First-principles data

Rb2CaCrCl6 (rubidium calcium chromium chloride) [I4/mmm, tetragonal] by r2SCAN+U+rVV10 => atomic volume 27.5 Å3/atom
C10H6F4I2N2S [P-1, triclinic] by r2SCAN+rVV10 => atomic volume 13.1 Å3/atom
RbCuMgTe2 (rubidium copper magnesium telluride) [Cmme, orthorhombic] by r2SCAN+rVV10 => atomic volume 32.0 Å3/atom
Rb3KMn2Cl8 [P-3m1] by r2SCAN+U+rVV10 => atomic volume 32.1 Å3/atom
double perovskite TiZnLa2O6 by r2SCAN meta-GGA => atomic volume 12.4 Å3/atom; vs experimental value: volume 12.33 Å³/atom (diffraction)
La4PtZn3 intermetallic [P4/mmm, tetragonal] by r2SCAN meta-GGA => atomic volume 26.0 Å3/atom
CuCs2BrCl3 [I4mm, tetragonal] by r2SCAN+rVV10 => atomic volume 30.5 Å3/atom
CsKPbSe2 [C2/m] by r2SCAN+rVV10 => atomic volume 39.0 Å3/atom
Hf2AgAu3 intermetallic [P4mm, tetragonal] by r2SCAN meta-GGA => atomic volume 18.4 Å3/atom
Cs2Ni2US4 [C2/m] by r2SCAN meta-GGA => atomic volume 24.4 Å3/atom
Ni2CoNpO8 [Cmmm] by r2SCAN+U => atomic volume 10.5 Å3/atom
NbBaO2N [P4/mmm, tetragonal] by r2SCAN meta-GGA => atomic volume 13.9 Å3/atom
TcCdO4Br [C2/m, monoclinic] by r2SCAN meta-GGA => atomic volume 21.2 Å3/atom
Pd2CaSbH [Cmcm, orthorhombic] by r2SCAN meta-GGA => atomic volume 17.5 Å3/atom
NaMnSeS [Pmmn] by r2SCAN meta-GGA => atomic volume 20.3 Å3/atom
HfRhIrAl intermetallic [I-4m2, tetragonal] by r2SCAN meta-GGA => atomic volume 15.4 Å3/atom
ZrW6Mo5 [Immm] by r2SCAN meta-GGA => atomic volume 16.1 Å3/atom
C16H15FN4O [P-1] by r2SCAN+rVV10 => atomic volume 8.8 Å3/atom
Cu5Au4Zn [C2/m] by r2SCAN meta-GGA => atomic volume 14.2 Å3/atom
V2Mo3Cr [Cmmm] by r2SCAN meta-GGA => atomic volume 14.1 Å3/atom
MnIn2SnBr6 (manganese indium tin bromide) [P2_1/c, monoclinic] by r2SCAN+U+rVV10 => atomic volume 31.0 Å3/atom
CaPd2PtB (calcium palladium platinum boride) [P4/mmm, tetragonal] by r2SCAN meta-GGA => atomic volume 15.6 Å3/atom
Hf6MoIn5 intermetallic [Cmmm, orthorhombic] by r2SCAN meta-GGA => atomic volume 20.9 Å3/atom
YAu8Zn4 [I4/mmm] by r2SCAN meta-GGA => atomic volume 17.4 Å3/atom
Ca2CoSi2 (calcium cobalt silicide) [C2/m, monoclinic] by r2SCAN meta-GGA => atomic volume 19.9 Å3/atom
LaBa2SbO6 [Fm-3m, cubic] by r2SCAN meta-GGA => atomic volume 16.3 Å3/atom
K2ReF7 [C2/c] by r2SCAN meta-GGA => atomic volume 15.3 Å3/atom
Ag4ZnF7 [C2/m] by r2SCAN meta-GGA => atomic volume 13.3 Å3/atom
RbK2Br3 [P-3m1] by r2SCAN+rVV10 => atomic volume 36.6 Å3/atom
Y4Cu7O16 (yttrium copper oxide) [P-1, triclinic] by r2SCAN meta-GGA => atomic volume 11.1 Å3/atom
FeCuZn4 intermetallic [Cmmm, orthorhombic] by r2SCAN meta-GGA => atomic volume 13.1 Å3/atom
CsSrMoF6 (cesium strontium molybdenum fluoride) [Imma, orthorhombic] by r2SCAN+U => atomic volume 18.8 Å3/atom